3R-ZrCl2; r2SCAN; band gap E_g neglecting spin-orbit coupling (r2SCAN): 1.03 eV
hexagonal YInO3 [P6_3/mmc]; r2SCAN; band gap E_g neglecting spin-orbit coupling (r2SCAN): 2.64 eV; vs lab value: YInO3 (P63cm): band gap 3.8 eV (powder, diffuse reflectance edge)
CaB2TeO6 [R-3]; r2SCAN; band gap E_g neglecting spin-orbit coupling (r2SCAN): 3.39 eV
KSbF4 [Pmmn]; r2SCAN; band gap E_g neglecting spin-orbit coupling (r2SCAN): 4.90 eV
monoclinic IrBr2Cl [C2/m]; r2SCAN; band gap E_g neglecting spin-orbit coupling (r2SCAN): 1.90 eV
monoclinic CuAu2InO6 [C2/c]; r2SCAN; band gap E_g neglecting spin-orbit coupling (r2SCAN): 0.74 eV
monoclinic Li10PbSi2O10 [C2/m]; r2SCAN; band gap E_g neglecting spin-orbit coupling (r2SCAN): 3.43 eV
Cs2Ag2ZrSe2S2 [C2]; r2SCAN; band gap E_g neglecting spin-orbit coupling (r2SCAN): 2.37 eV
monoclinic ordered LiGaTe1.5Se0.5 [C2]; r2SCAN; band gap E_g neglecting spin-orbit coupling (r2SCAN): 2.19 eV
orthorhombic Pa2OBr8 [Immm]; r2SCAN; band gap E_g neglecting spin-orbit coupling (r2SCAN): 2.19 eV
monoclinic SrO2 [C2/c]; r2SCAN; band gap E_g neglecting spin-orbit coupling (r2SCAN): 3.59 eV
cubic RbNbBr6 [F-43m]; r2SCAN; band gap E_g neglecting spin-orbit coupling (r2SCAN): 1.54 eV
monoclinic AuGaS2 [Cc]; r2SCAN; band gap E_g neglecting spin-orbit coupling (r2SCAN): 1.72 eV
triclinic C4H14N2O16Se6Zn2 [P-1]; r2SCAN; band gap E_g neglecting spin-orbit coupling (r2SCAN): 4.13 eV
KGaTi2O6 [C2/c]; r2SCAN; band gap E_g neglecting spin-orbit coupling (r2SCAN): 3.95 eV
Rb2Si4O9 [P63/m]; r2SCAN; band gap E_g neglecting spin-orbit coupling (r2SCAN): 5.60 eV
triclinic C19H17Cl2PPd [P-1]; r2SCAN; band gap E_g neglecting spin-orbit coupling (r2SCAN): 2.39 eV
Bi2O2S [I4/mmm]; r2SCAN; band gap E_g neglecting spin-orbit coupling (r2SCAN): 1.21 eV
C11H8N2 [P-1]; r2SCAN; band gap E_g neglecting spin-orbit coupling (r2SCAN): 2.54 eV
cubic YGaF6 [Fm-3m]; r2SCAN; band gap E_g neglecting spin-orbit coupling (r2SCAN): 7.61 eV
monoclinic Sr2PtHfO6 [C2/m]; r2SCAN; band gap E_g neglecting spin-orbit coupling (r2SCAN): 2.18 eV
rhombohedral ScInF6 [R-3]; r2SCAN; band gap E_g neglecting spin-orbit coupling (r2SCAN): 6.91 eV
tetragonal ordered NaI0.2Cl0.8 [I4/m]; r2SCAN; band gap E_g neglecting spin-orbit coupling (r2SCAN): 5.28 eV
rhombohedral Ca3Al2(SeO3)6 [R-3c]; r2SCAN; band gap E_g neglecting spin-orbit coupling (r2SCAN): 4.33 eV
tetragonal Sr3SnS4 [I4/mmm]; r2SCAN; band gap E_g neglecting spin-orbit coupling (r2SCAN): 1.16 eV
tetragonal BaCdSbH [P4/nmm]; r2SCAN; band gap E_g neglecting spin-orbit coupling (r2SCAN): 0.12 eV
trigonal CsPaH2F8 [P-3]; r2SCAN; band gap E_g neglecting spin-orbit coupling (r2SCAN): 4.88 eV
tetragonal HfZr2Ni4Bi4 [I-42m]; r2SCAN; band gap E_g neglecting spin-orbit coupling (r2SCAN): 0.50 eV
cubic K2SnCl6 [Fm-3m]; r2SCAN; band gap E_g neglecting spin-orbit coupling (r2SCAN): 2.89 eV
orthorhombic La3SbSe6 [Cmc2_1]; r2SCAN; band gap E_g neglecting spin-orbit coupling (r2SCAN): 1.39 eV
monoclinic WO3 [Pm]; r2SCAN; band gap E_g neglecting spin-orbit coupling (r2SCAN): 3.11 eV; vs lab value: WO3 (P21/c): band gap 2.7 eV (indirect)
wadeite-type Rb2TiSi3O9; r2SCAN; band gap E_g neglecting spin-orbit coupling (r2SCAN): 3.77 eV